First-principles data

According to DFT-PBEsol, CaMg2VO4 in Cmmm, orthorhombic (remark: not the ground state) has a mean atomic volume of 10.5 Å3/atom.

At the DFT-PBEsol level, SrIrRhS6 in P312 shows a mean atomic volume of 19.8 Å3/atom.

According to BEEF-vdW, LiO8 in C2/m, monoclinic has a mean atomic volume of 11.1 Å3/atom.

At the PET-OMAD-S (machine-learned potential) level, InGa in Fd-3m shows a mean atomic volume of 22.1 Å3/atom.

At the MS0 level, In2Ga2PSbAs2 in Pm, monoclinic shows a mean atomic volume of 26.5 Å3/atom.

According to r²SCAN+rVV10+SOC, CuNbO3 in C2/m, monoclinic has a mean atomic volume of 13.3 Å3/atom. When it is measured, the volume is 13.54 Å³/atom (diffraction).

According to DFT-r2SCAN, CsLuO2 in P63/mmc, hexagonal has a mean atomic volume of 17.8 Å3/atom.

At the PET-OMat-S (machine-learned potential) level, Ga3Al3P2Sb4 in P3m1, trigonal shows a mean atomic volume of 26.9 Å3/atom.

According to HISS, L21 FeCo2Ga (remark: doubtful) has a mean atomic volume of 12.4 Å3/atom. In experiments on it, the volume is 11.80 Å³/atom (diffraction).

According to HSE06+D3, Sn2SiS2Se4 in P3m1, trigonal has a mean atomic volume of 23.8 Å3/atom.

At the HISS level, ordered In0.75Al0.25As in R3m, rhombohedral shows a mean atomic volume of 26.5 Å3/atom.

According to DFT-r2SCAN, SrO3 in Aea2, orthorhombic has a mean atomic volume of 14.2 Å3/atom.

According to DFT-r2SCAN, Pd5ZnSe in P4/mmm has a mean atomic volume of 15.6 Å3/atom.

According to PBEsol+D3(BJ), ordered Cd0.75Hg0.25Te in R3m, rhombohedral (+0.75% [1-100] uniaxial strain) has a mean atomic volume of 33.4 Å3/atom.

According to HISS, Fe2Co in Cmmm, orthorhombic has a mean atomic volume of 12.0 Å3/atom.

At the DFT-PBEsol level, HfPt5 in P2/m, monoclinic shows a mean atomic volume of 15.6 Å3/atom.

According to SCAN+rVV10, MnP-type WP has a mean atomic volume of 14.3 Å3/atom. As measured, it has a volume of 14.39 Å³/atom (diffraction).

At the PET-OMat-S (machine-learned potential) level, InGa3AlN5 in R3m (+1.6% biaxial strain in the (0001) plane) shows a mean atomic volume of 12.7 Å3/atom.

According to r²SCAN+SOC, Au2Ag2SnSb in R3m, rhombohedral has a mean atomic volume of 22.6 Å3/atom.

At the vdW-DF2 level, Y2Ir6B in Fm-3m shows a mean atomic volume of 16.9 Å3/atom.

At the DFT-r2SCAN level, Sc2Y in I4/mmm, tetragonal shows a mean atomic volume of 27.7 Å3/atom.

According to optPBE-vdW, ordered Mg0.75Zn0.25Se in Amm2, orthorhombic has a mean atomic volume of 27.3 Å3/atom.

According to BLYP, LaAuZnAl2 in I-4m2, tetragonal has a mean atomic volume of 22.0 Å3/atom.

At the HSE12s level, Mn2CdGe in I4mm (remark: doubtful: the cells may be in different spin or electronic states, so their differences needn't come from the stated change) shows a mean atomic volume of 14.8 Å3/atom.